Within PBEsol+D3(BJ), wurtzite GaN is found to have a volume of 11.3 A^3/atom. Experiment gives it a volume of 11.52 Å³/atom (diffraction).